Calculated properties

As measured, unstrained BiOBr (P4/nmm) has a volume of 20.64 Å³/atom (diffraction). When tetragonal BiOBr (-0.75% uniaxial strain along [100]) is calculated with r2SCAN+D4, the average volume per atom is 21.0 A^3/atom. When Ge5SiN8 (I-4) (+1% biaxial strain in the (001) plane, other dimensions held) is calculated with GGA-PBEsol (remark: doubtful), the hole effective mass mh* harmonically averaged over directions is 1.445 m₀ and the ΔE vs. the undeformed cell is 2.551 meV per atom. We ran GGA-PBE on a sheet of HfSSe and found that its E_vac − E_CBM is 5.00 eV. We ran PET-OMat-S (machine-learned potential) on Li2CoCl4 (Cmmm) (+1.6% uniaxial strain along [100]) and found that its ΔE vs. the undeformed cell is 0.461 meV per atom and its axial stress under uniaxial loading (tensile positive) is 0.519 GPa.